{"compound": "orthorhombic CuNaF3", "space_group": "Pnma", "method": "HSE06", "calculated band gap [eV]": 4.2}
{"compound": "orthorhombic Cd5Se3Te2", "space_group": "Imm2", "method": "HSE06", "calculated band gap [eV]": 1.2, "observed": "CdSe0.6Te0.4 (hexagonal, P63mc): band gap = 1.55 eV (film, optical absorption)"}
{"compound": "orthorhombic InTi4N2Se", "space_group": "Amm2", "method": "HSE06", "calculated band gap [eV]": 0.0}
{"compound": "monoclinic OsCs2O2F4", "space_group": "C2/m", "method": "HSEsol+SOC", "calculated band gap [eV]": 3.2}
{"compound": "trigonal Sn7In2", "space_group": "P-31m", "system": "(10-10) slab, 19.7 Å film", "method": "HSEsol", "calculated band gap [eV]": 0.0}
{"compound": "orthorhombic AlAu2Sr2", "space_group": "Fdd2", "system": "(100) slab, 5.4 Å film", "method": "HSE06", "calculated band gap [eV]": 0.0}
{"compound": "AgIr2Mg3", "system": "(110)-oriented film, about 11 Å thick (on the ordered crystal's own axes), with Pd for the outermost Ag", "method": "PBEsol", "calculated band gap [eV]": 0.0}
{"compound": "monoclinic RhNb2S6", "space_group": "C2/m", "system": "nanosheet, 2 layers", "method": "HSE06+D3(BJ)", "calculated band gap [eV]": 0.0}
{"compound": "CaSrCd2", "space_group": "R3m", "method": "HISS", "calculated band gap [eV]": 0.0}
{"compound": "CdBa2B2O6", "system": "(100)-oriented film, about 8 Å thick", "method": "PBEsol+SOC", "calculated band gap [eV]": 2.7}
{"compound": "Fe6Co", "space_group": "R-3m", "system": "(0001) surface, 17.0 Å film", "method": "HISS", "calculated band gap [eV]": 0.0}
{"compound": "Nb4V2Mo3", "space_group": "P-3m1", "system": "(11-20) surface, 4.5 Å film", "method": "HSE06", "calculated band gap [eV]": 0.0}
{"compound": "monoclinic Sr5S4Se", "space_group": "C2/m", "system": "(100) slab, 18.4 Å film", "method": "PBEsol", "calculated band gap [eV]": 1.0}
{"compound": "monoclinic Ga2Zn3Ag2", "space_group": "C2/m", "method": "LDA", "calculated band gap [eV]": 0.0}
{"compound": "orthorhombic NpI3", "space_group": "Cmcm", "system": "nanosheet, 3 layers", "method": "r2SCAN+D3(BJ)", "calculated band gap [eV]": 1.4}
{"compound": "tetragonal Al5CoTaTi3", "space_group": "P4mm", "system": "(110) slab, 7.9 Å film", "method": "r2SCAN+rVV10", "calculated band gap [eV]": 0.0}
{"compound": "LiBiF4", "space_group": "I41/a", "system": "(001) surface, 11.2 Å film", "method": "PBEsol", "calculated band gap [eV]": 4.5}
{"compound": "VHfTaC3", "space_group": "I4mm", "system": "(110) surface, 4.4 Å film", "method": "r2SCAN+D3(BJ)", "calculated band gap [eV]": 0.0}
{"compound": "tetragonal AlHgCdCuSe4", "space_group": "I-4", "method": "B3PW91", "calculated band gap [eV]": 1.4}
{"compound": "Ta4CrMn", "space_group": "Amm2", "method": "r²SCAN", "calculated band gap [eV]": 0.0}
{"compound": "tetragonal CuRu4Ti5", "space_group": "P4/m", "system": "(101) slab, 11.1 Å film", "method": "HISS", "calculated band gap [eV]": 0.0}
{"compound": "orthorhombic RhHfSi", "space_group": "Pnma", "system": "(001) slab, 11.1 Å film", "method": "HSE06", "calculated band gap [eV]": 0.0}
{"compound": "rhombohedral Sn3AgCu2Sb3", "space_group": "R3", "method": "HSE06", "calculated band gap [eV]": 0.0}
{"compound": "orthorhombic PdSr2Ba", "space_group": "Cmcm", "system": "(001) slab, 5.2 Å film", "method": "HSE06", "calculated band gap [eV]": 0.0}
{"compound": "La3Bi2Te", "space_group": "Immm", "system": "(001) surface, 13.8 Å film", "method": "PBEsol", "calculated band gap [eV]": 0.0}
{"compound": "tetragonal Al2ScSi", "space_group": "I-4m2", "method": "HISS", "calculated band gap [eV]": 0.0}
{"compound": "monoclinic GaIn4As4Sb", "space_group": "Cm", "method": "HISS", "calculated band gap [eV]": 0.5}
{"compound": "tetragonal Cu3Pt2", "space_group": "P4_2/m", "system": "(001) slab, 7.6 Å film", "method": "HSE06", "calculated band gap [eV]": 0.0}
{"compound": "ThSi2-type YSi2", "space_group": "I41/amd", "system": "(110) surface, 8.3 Å film", "method": "HISS", "calculated band gap [eV]": 0.0, "observed": "bulk YSi2 (phase not stated): band gap = 0 eV (metallic, no gap)"}
{"compound": "tetragonal WTa2", "space_group": "I4/mmm", "method": "r2SCAN+SOC", "calculated band gap [eV]": 0.0}
{"compound": "orthorhombic MoZr2Ge6", "space_group": "C222", "system": "(001) slab, 6.9 Å film", "method": "HSE06", "calculated band gap [eV]": 0.0}
{"compound": "Mg2PdSn2", "space_group": "I41/amd", "system": "(001) surface, 9.8 Å film", "method": "HSE06", "calculated band gap [eV]": 0.0}